DFT results

Al2 Mn3 O12 Si3 [#230]
functional: DFT (PBEsol)
spin moment per Mn atom: 4.21 μB

alpha-titanium(III) oxide
functional: DFT (PBEsol)
longitudinal sound velocity: 8.65 km/s
transverse sound speed c_T: 4.36 km/s
θ_Debye: 671 K
experiment: longitudinal speed of sound 8.523 km/s (α-Al2O3 type, 300 K, Hill average of single-crystal constants, ultrasonic pulse), transverse speed of sound 4.529 km/s (α-Al2O3 type, 300 K, Hill average of single-crystal constants, ultrasonic pulse), Debye temperature 691.7 K (α-Al2O3 type (trigonal), single crystal, 296 K, from elastic constants, from Hill average moduli, ultrasonic pulse)

Cs2 Hg3 I8 [#8]
functional: r2SCAN0
atomic volume: 48.0 Å³/atom
experiment: volume 45.23 Å³/atom (294 K, diffraction)

Br1 Cs1 I2 Pb1 [#62]
functional: r2SCANh
atomic volume: 45.9 Å³/atom
experiment: Br1 Cs1 I2 Pb1 (P21/m): volume 48.16 Å³/atom (295 K, diffraction)

Heusler Ni2HfAl
functional: rev-vdW-DF2
lattice parameter a: 6.057 angstrom
experiment: a = 6.081 Å (Cu2MnAl type)

Cr1 O6 Sc3 [#148]
functional: r2SCAN+U, harmonic
remark: with Born charges and ε∞ in PBEsol+U
highest zone-centre mode frequency (LO/TO splitting included): 721 cm^-1

chalcopyrite ZnSnAs2 [I-42d]
functional: rVV10
atomic volume: 26.7 Å³/atom
experiment: volume 25.04 Å³/atom (diffraction)

marcasite-type iron diselenide [#58]
functional: r2SCANh
atomic volume: 16.5 Å³/atom
experiment: volume 16.58 Å³/atom (diffraction)

B1 strontium telluride, r2SCAN+rVV10 optimized structure
functional: G₀W₀@r2SCAN
calculated VBM–CBM gap: 3.27 eV
experiment: smallest direct gap 3.6 eV (optical spectroscopy)

Ni2TaAl [Fm-3m]
functional: r2SCANh
atomic volume: 13.0 Å³/atom

tetrahydroxydiboron (H4B2O4) [#14]
functional: HSE06+D3
calculated VBM–CBM gap: 6.27 eV

Rb3Ta2AsS11 [Cc], on the r2SCAN+rVV10 structure
functional: PBEsol with its own U and V
calculated VBM–CBM gap: 1.89 eV
experiment: optical gap 2.21 eV (powder, electronic absorption spectroscopy)